gaseous GeCl, name: chlorogermylidyne radical
functional: ωB97M-V without VV10//ωB97X-D3(BJ)
remark: not checked against measurements
mean static electronic polarisability: 7.53 Å3

the gas-phase ion-pair formation e⁻ + SF4Cl → SF4⁺ + Cl⁻ + e⁻
functional: CCSD(T)//ωB97X-D3(BJ)
remark: not checked against measurements
0 K thermochemical threshold energy: 8.37 eV

CH$_{2}$CN(ads) on IrSi(011) (b < a < c setting) with outermost Si layer
functional: r²SCAN+rVV10//rev-vdW-DF2
remark: the same calculation in rev-vdW-DF2 missed its lab check
formation energy relative to CH$_{4}$(g), NH$_{3}$(g) and H$_{2}$(g): 2.77 eV

one iridium atom on an unsupported 1T-phase HfS$_{2}$ monolayer with one sulfur vacancy on the upper side, initial adsorption site, atom arriving from below
functional: r²SCAN+rVV10
Ir Bader charge: -0.59 e
shortest Ir-S distance: 2.31 Å
shortest Ir-Hf distance: 2.64 Å

low-k organosilicate glass (SiCOH) with a 1:1 CH3:Si ratio (Si$_{22}$C$_{22}$O$_{33}$H$_{66}$ supercell), reaction Si-CH3 + NH3 → Si-NH2 + CH4 of one molecule with one Si-CH3 bond, attack at the Si of one SiO3C1 unit, 1.84 Å bond taken as typical, leaving C attached to 3 H and 1 Si at 109°, 111° and 113° to this bond
functional: r²SCAN+rVV10
remark: the glass is a bond-switching model
zero-point energy correction to the transition-state energy relative to the free gas and the empty glass: -0.05 eV
zero-point energy correction to the energy of reaction (from the gas-phase molecule and the empty glass, with the by-product released as free gas): 0.00 eV

T-phase (P4mm) PbTiO$_{3}$ (001) layer between two grounded Pd (001) contacts, 16 cation planes thick, ending in TiO2 below and PbO above, fcc Pd strained to fit the film, abrupt single-domain model, polarized toward the top interface, planes counted from the interface that the polarization points away from
functional: r²SCAN+rVV10
remark: not checked against measurements
out-of-plane polar cation–anion displacement in cation layer 1: 0.31 Å
out-of-plane polar cation–anion displacement in cation layer 2: 0.40 Å
out-of-plane polar cation–anion displacement in cation layer 3: 0.32 Å
out-of-plane polar cation–anion displacement in cation layer 4: 0.42 Å
out-of-plane polar cation–anion displacement in cation layer 5: 0.32 Å
out-of-plane polar cation–anion displacement in cation layer 6: 0.43 Å

RuTi (Pm-3m)
functional: r²SCAN
formation enthalpy: -0.8 eV atom⁻¹
experiment: formation enthalpy = -154 kJ/mol, or -0.7981 eV/atom (calorimetry)

acid dissociation equilibrium C$_{3}$H$_{7}$NO$_{2}$ ⇌ H⁺ + C$_{3}$H$_{6}$NO$_{2}$⁻ in aqueous solution, ligand, in any protonation state: L-alaninate
functional: PBE0-D3(BJ)/SMD//B3LYP-D4 with 12 explicit outer waters
remark: the method's mean absolute error on like measurements is 1.6 log units
pKa (25 °C): 8.8